Experimentally, unstrained FeSi (cubic B20, P213) has a highest zone-centre phonon of 454 cm⁻¹ (single crystal, 4 K, far-infrared reflectivity). Within DFT (PBEsol), epsilon-iron monosilicide (-4.5% uniaxial deformation along [111], cell otherwise fixed) (remark: without LO-TO splitting) is found to have a top optical phonon of 534 cm⁻¹.
trigonal Ge1 Si5 (P-3m1) was studied in PET-OMAD-S (machine-learned potential) (remark: without LO-TO splitting), where its top optical phonon equals 490 cm⁻¹.
orthorhombic Co1 Fe6 Pt1 (Amm2) was studied in PET-OMat-S (machine-learned potential) (remark: without LO-TO splitting), where its top optical phonon equals 287 cm⁻¹.
rhombohedral ordered Mg<sub>0.5</sub>Zn<sub>0.5</sub>Se (R3m) ((0001) biaxial strain, ε = +0.75%) was studied in PET-MAD-S 1.6 (machine-learned potential) (remark: without LO-TO splitting), where its top optical phonon equals 299 cm⁻¹.
Al2B3N4P (Imm2) (+2.25% shear strain between [001] and [100]) was studied in DFT (PBE) (remark: without LO-TO splitting), where its top optical phonon equals 997 cm⁻¹.
Within DFT (PBE), trigonal Al5 Ga1 P6 (P31m) (remark: without LO-TO splitting) is found to have a top optical phonon of 427 cm⁻¹.
Within SevenNet-0 (machine-learned potential), rhombohedral ordered AlAs<sub>0.5</sub>Sb<sub>0.5</sub> (R3m) (+2% uniaxial deformation along [11-20]) (remark: without LO-TO splitting) is found to have a top optical phonon of 311 cm⁻¹.
As measured, GaN (P63mc) has a highest zone-centre phonon of 692 cm⁻¹ (300 K, inelastic x-ray scattering). wurtzite gallium(III) nitride (P6<sub>3</sub>mc) was studied in PBE+D3 (remark: without LO-TO splitting), where its top optical phonon equals 693 cm⁻¹.
trigonal ordered Cd<sub>0.5</sub>Zn<sub>0.5</sub>Te (P3m1) ((0001) biaxial strain, ε = -1%) was studied in bond-order (force field) (remark: without LO-TO splitting), where its top optical phonon equals 228 cm⁻¹.
A sheet of ZrPtS4 was studied in GFN1-xTB (tight binding) (remark: without LO-TO splitting), where its top optical phonon equals 312 cm⁻¹.
cubic Ru2 Th1 (Fd-3m) was studied in CHGNet 0.3.0 (machine-learned potential) (remark: without LO-TO splitting), where its top optical phonon equals 47 cm⁻¹.
Within SevenNet-0 (machine-learned potential), trigonal Ga1 In4 N6 Sc1 (P3m1) (remark: without LO-TO splitting) is found to have a top optical phonon of 620 cm⁻¹.
Within DFT-LDA, a sheet of HgI2 (remark: without LO-TO splitting) is found to have a top optical phonon of 142 cm⁻¹.
Within DFT (r2SCAN), ReO3-type tungsten(VI) oxide (-2.4% uniaxial deformation along [111]) (remark: without LO-TO splitting) is found to have a top optical phonon of 612 cm⁻¹.
Within r²SCAN+D3(BJ), trigonal Br6 Pb1 Sn1 (P312) (remark: without LO-TO splitting) is found to have a top optical phonon of 203 cm⁻¹.
Within EAM (force field), Co2PtNi (R3m) (remark: without LO-TO splitting) is found to have a top optical phonon of 297 cm⁻¹.